Calculations on tetragonal Ti-Ni-Al compound TiNi5Al4 [P4/mmm] with HISS+SOC yield a volume of 11.9 Å3/atom. In experiments on ZrCl4 (P2/c), the volume is 27.82 Å³/atom (diffraction). Calculations on tetragonal zirconium chloride (ZrCl4) [I-42m] with r²SCAN+D3(BJ) yield a volume of 31.4 Å3/atom. In experiments on unstrained ZrSiO4 (I41/a), the volume is 10.09 Å³/atom (diffraction). With LDA, we obtain for reidite (ZrSiO4) [I4_1/a] ((001)-plane biaxial strain: +2.4%) a volume of 9.8 Å3/atom. Calculations on rhombohedral calcium magnesium telluride (CaMgTe2) [R-3m] ((0001)-plane biaxial strain: -3.6%) with MACE-MPA-0 (machine-learned potential) yield a volume of 28.0 Å3/atom.